First-principles data

Task: estimate the EAM (force field) result for WMoCo<sub>6</sub> [P-6m2] (at a pressure of 15 GPa).
Answer: volume per atom 11.3 Å3/atom

In experiments on TlI (Cmcm), the band gap is 2.8 eV.
Task: estimate the revPBE result for TlI [F-43m].
Answer: calculated minimum direct band gap 2.967 eV

Q: What does PBEsol give for HfZrC<sub>2</sub> [R-3m] ([1-100], [11-20] shear strain component = +2.25%)?
A: The nearest-neighbor distance averaged over all atoms is 2.298 Å, the minimum first-shell distance around C is 2.293 Å and the maximum distance from C to its first-shell neighbors is 2.346 Å.

Q: What does r2SCAN give for SnPb<sub>4</sub>CGe<sub>4</sub> [R3m]?
A: The D<sub>calc</sub> is 7.239 g cm⁻³, the nearest-neighbor distance averaged over all atoms is 2.585 Å, the unit-cell edge length a is 4.312 Å, the cell length c is 53.41 Å and the mean first-shell distance at the Pb site is 2.644 Å.

Task: estimate the PBE+U result for NaTiMn2F10 [Fdd2].
Answer: maximum spin magnetic moment on a single atom 4.310 μB

When PbZrO3 (Pbam) is measured, the volume is 14.27 Å³/atom (100 K, diffraction).
Q: What does PBE give for cubic PbZrO<sub>3</sub> [Pm-3m]?
A: The volume per atom is 14.6 Å3/atom.

Q: What does PBEsol give for BiVSe<sub>4</sub> [P2<sub>1</sub>/m] (P21 starting geometry) (remark: doubtful)?
A: The effective mass of electrons is 1.37 m_0.

In experiments on ZnSe (F-43m), the volume is 22.76 Å³/atom (diffraction).
Task: estimate the PBE result for zinc-blende ZnSe [F-43m].
Answer: volume per atom 23.5 Å3/atom

Q: What does PBEsol give for Al$_2$GaInP$_4$ [R3m, rhombohedral] ((10$\bar{1}$0) biaxial strain, ε = +0.75%)?
A: The volume per atom is 21.8 Å3/atom.

Q: What does PBEsol give for Cs6OBr4 [R-3c] (-2.25% biaxial strain in the (10-10) plane)?
A: The effective mass of electrons is 0.35 m_0.

In the lab, GaSb (F-43m) shows a melting point of 980 K (sphalerite).
Task: estimate the r2SCAN result for zinc-blende GaSb [F-43m].
Answer: T<sub>m</sub> 1090 K

Task: estimate the PBE result for TiW [Cmmm].
Answer: maximum distance from W to its first-shell neighbors 2.771 Å